Computed values

Li5NCl2 in R-3m by PBEsol (remark: without LO-TO splitting) → highest zone-center phonon 658 cm⁻¹
GeNbSiV in Pmm2 by PBEsol (remark: without LO-TO splitting) → highest zone-center phonon 376 cm⁻¹
Ca2InSbO6 in C2/m, -1.6% biaxial strain in the (100) plane by r2SCAN (remark: without LO-TO splitting) → highest zone-center phonon 778 cm⁻¹
PtCu3 in Pm-3m by SevenNet-0 (machine-learned potential) (remark: without LO-TO splitting) → highest zone-center phonon 215 cm⁻¹
BaNi4Sr in Immm by r2SCAN (remark: without LO-TO splitting) → highest zone-center phonon 265 cm⁻¹
Br4K2Sn in C2/m by rev-vdW-DF2 (remark: doubtful: it relaxed to a cell whose proportions differ from the given one's by over 8%; without LO-TO splitting) → highest zone-center phonon 136 cm⁻¹
dicobalt silicide in Fm-3m, on the lattice of Ir2Si by HSE06 (remark: doubtful; without LO-TO splitting) → highest zone-center phonon 311 cm⁻¹
zinc-blende indium monoantimonide, at 2 GPa by PBEsol (remark: without LO-TO splitting) → highest zone-center phonon 183 cm⁻¹; vs expt.: InSb (F-43m) at ambient pressure: highest zone-centre phonon = 184.8 cm⁻¹
hcp Ru in P63/mmc, -3% uniaxial strain along [11-20] by PET-OMAD-S (machine-learned potential) (remark: without LO-TO splitting) → highest zone-center phonon 242 cm⁻¹
Mg2Pb2S5Sn in R3m by PET-OMat-S+D3(BJ) (machine-learned potential) (remark: without LO-TO splitting) → highest zone-center phonon 327 cm⁻¹
BGaP2 in P3m1 by HSE06 (remark: without LO-TO splitting) → highest zone-center phonon 759 cm⁻¹
C2SSc4Zn in P-6m2 by PBEsol (remark: without LO-TO splitting) → highest zone-center phonon 538 cm⁻¹
K2AuBr2Cl2 in Cmmm, -1.5% biaxial strain in the (001) plane by r2SCAN (remark: without LO-TO splitting) → highest zone-center phonon 268 cm⁻¹
AuLiMoSe4 in I-4 by PBEsol (remark: without LO-TO splitting) → highest zone-center phonon 328 cm⁻¹
Ti2W in C2/m by PBEsol (remark: without LO-TO splitting) → highest zone-center phonon 254 cm⁻¹
Sc2Cu2C in R-3m by PET-OMat-S (machine-learned potential) (remark: without LO-TO splitting) → highest zone-center phonon 479 cm⁻¹